First-principles data

According to r²SCAN+rVV10, Rb2SbBr5 in Pnma has a modulus of rigidity (G) of 7 GPa and an E of 18 GPa. At the r2SCAN level, Hf2TcRu in Fm-3m shows a modulus of rigidity (G) of 100 GPa and an E of 258 GPa. At the r²SCAN+rVV10 level, Ge2AsTe6 in C2/c shows an E$_{form}$ of 0.06 eV atom⁻¹. According to the study of doping limits (r²SCAN+rVV10, against HSE06's band edges), ZnAlAsS in R3m has an n-type Fermi-level limit below E$_C$ of 0.75 eV. At the RPBE level, the (102) facet of LaSnO in P4/nmm shows a ΔE$_{ads}$(OH) at the RPBE level of -1.47 eV. According to r2SCAN, Ba4ZrO6 in I4/mmm has a magnetic moment of 0.00 μB/atom. At the r²SCAN+rVV10 level, the (100) surface of cubic BaSnO3 in Pm-3m (remark: from the mean of two faces 2.0 eV apart) shows an electron affinity E$_{ea}$ calculated with a semilocal XC functional of 3.37 eV and a semilocal ionization energy of 5.05 eV. Experimentally, BaSnO3 (Pm-3m) has an electron affinity of 3.91 eV and an ionisation energy of 7.01 eV. According to spin-polarised G₀W₀@r²SCAN (with r²SCAN+U's spin-orbit coupling added), AgCr3O8 in C2/m (start: r²SCAN) has a fundamental gap from one-shot GW on top of r2SCAN with SOC included of 2.15 eV, an exchange splitting of the conduction band edge from G0W0 on top of r2SCAN including spin-orbit coupling of 0.00 eV and an E(lowest empty d) − E$_{CBM}$ (G₀W₀/r²SCAN + SOC) of 0.00 eV. At the r²SCAN, against HSE06's band edges level, tungsten substituting for copper in CuNbO$_3$ in C2/m shows a deepest defect energy level (above the VBM or below the CBM, whichever is closer) of 0.78 eV, a peak emission energy E$_{em}$ of the defect of 0.84 eV and a classical carrier capture barrier ΔE$_b$ of 0.31 eV. According to r2SCAN, BiGaTe$_2$ in R3m has an elongation of the Wulff shape of 1. According to PBEsol, TiNb2B4 in Immm has a magnetic moment of 0.00 μB/atom. At the r²SCAN+rVV10 level, Mg$_2$CdZn$_2$S$_5$ in Cm shows a magnetic moment of 0.00 μB/atom. At the r2SCAN level, BaIr$_2$Si$_2$ in P2$_1$/c shows a density ρ of 9.33 g/cm³, a formation energy with respect to competing phases of -125 meV atom⁻¹, a cohesion energy of 6.08 eV atom⁻¹ and a Fermi-level density of states of 0.31 per eV per atom. According to RPBE, the (110) surface of ScAg2In in Fm-3m (remark: on (110), with the saddle 0.04 eV below the gas) has an E$_a$(H$_2$O(g) dissociative adsorption, RPBE) of 0.00 eV. According to r2SCAN, the (01$\bar{1}$) facet of Magnéli phase V$_6$O$_{11}$ has a surface formation energy of 1.21 J m-2. At the HSE06 with spin-orbit coupling where it matters, at 300 K level, ordered AlSb$_{0.5}$As$_{0.5}$ in I$\bar{4}$2d shows a hole density-of-states effective mass (HSE06) of 0.53 m_e. At the r2SCAN level, CaMg3Cu in Pnma shows an E$_{form}$ of -0.09 eV atom⁻¹. At the HSE06 level, Ag2In2GeSe6 in Cc shows an E$_{form}$ of -0.48 eV atom⁻¹. At the r²SCAN+rVV10 level, wurtzite InN (ISPIN = 1) shows a calculated E$_g$ of 0.06 eV. As measured, InN (P63mc) has a band gap of 0.7 eV (photoluminescence). At the r2SCAN level, the ($\bar{1}$12) facet of Zr$_3$SnO$_8$ in P$\bar{1}$ shows a surface formation energy of 1.21 J m-2. At the r2SCAN level, CaY$_4$Zn$_5$ in P4/mmm shows a modulus of rigidity (G) of 36 GPa and an E of 90 GPa. According to r2SCAN, YRh$_3$As$_2$ in C2/m has a magnetic moment of 0.00 μB/atom. According to r2SCAN, interstitial Ar in Nb8Ni2PdSb4 in I-42m has a partial atomic volume of a single added Ar atom of 28.2 Å^3 and a change in total magnetic moment of the cell on adding one Ar atom of 0.00 μB. At the r2SCAN level, NiPt$_3$Si$_4$ in P2$_1$/m shows an E$_{form}$ of -0.63 eV atom⁻¹.